We ran r2SCAN+rVV10 on monoclinic RbLi3Cl4 (C2/m) and found that its ρ_calc is 2.21 g/cm3, its formation energy ΔEcp relative to the most competing phases is 68 meV atom⁻¹ and its cohesive energy of the solid is 3.47 eV per atom.
We ran DFT-r2SCAN on tetragonal Pd5InAl (P4/mmm) and found that its formation enthalpy is -0.56 eV per atom.
We ran DFT-PBEsol on ZrBeGa (P-6m2) and found that its theoretical bandgap is 0.00 eV.
When trigonal Hg2AuNbF6 (P312) is calculated with DFT-r2SCAN, the width of the transparency window above the lowest plasmon is 0.00 eV, the bandwidth of hyperbolic dispersion is 2.54 eV, the C* value in CIELAB colour space is 19, the L* is 82, the red–green coordinate a* is -1 and the color coordinate b* is 19.
We ran derived from perturbation theory for the dielectric response (r2SCAN) on orthorhombic NiSiSe (Pca2_1) and found that its largest principal refractive index is 4.89 and its average Born effective charge of Ni is -2.83 e.
We ran DFT-r2SCAN on BaEuS6 (P-4) (remark: the magnetic order is undecided) and found that its largest atom-resolved magnetic moment is 6.85 Bohr magnetons, its volume magnetization μ0M is 0.44 T and its energetic preference for ferromagnetism over the lowest-lying alternative ordering is 1 meV per magnetic atom.
We ran r2SCAN+rVV10 on orthorhombic copper monosulfide and found that its width of the transparency window above the lowest plasmon is 0.42 eV, its bandwidth of hyperbolic dispersion is 1.02 eV, its C* value in CIELAB colour space is 15, its L* is 51, its red–green coordinate a* is -4 and its color coordinate b* is -14.
When orthorhombic Ba(SeH)2 (Pnma) is calculated with r2SCAN+rVV10, the formation enthalpy is -0.96 eV per atom.
We ran DFT-r2SCAN on tetragonal KAcSn2O6 (I-42m) and found that its ρ_calc is 7.34 g/cm3 and its cohesive energy of the solid is 5.15 eV per atom.
When SnMoO3F2 (P1) (gap: G0W0, wavelength: 589, thickness: 500) is calculated with r2SCAN with independent particles and G0W0's gap, at long wavelengths, the zero-frequency IPA refractive index n(0) is 1.98 and the zero-frequency birefringence at the independent-particle level is 0.209.
When LiFe2Ir2P12 (C2/m) is calculated with DFT-r2SCAN, the ρ_calc is 5.90 g/cm3, the formation energy ΔEcp relative to the most competing phases is 25 meV atom⁻¹, the cohesive energy of the solid is 4.43 eV per atom and the electronic DOS g(EF) is 0.23 per eV per atom.
We ran DD-r2SCANH with spin-orbit coupling on TlLaCd3Se5 (R3m) and found that its theoretical bandgap is 1.91 eV.
We ran DFT-r2SCAN on BaMo2N4 (I422) and found that its ρ_calc is 4.82 g/cm3, its cohesive energy of the solid is 5.17 eV per atom and its electronic DOS g(EF) is 0.28 per eV per atom.
We ran r2SCAN+rVV10 on hexagonal Li4CuCl5 (P6_3mc) (remark: or more) and found that its mh* along the heaviest direction is 50 m_e.
When orthorhombic CsLiHfSe3 (Cmcm) is calculated with DFT-HSE06, the theoretical minimum direct band gap is 1.98 eV.
When K3Cu3P2 (R-3m) is calculated with DFT-r2SCAN, the V/N is 23.1 Å³ per atom. When it is measured, the volume is 23.53 Å³/atom (diffraction).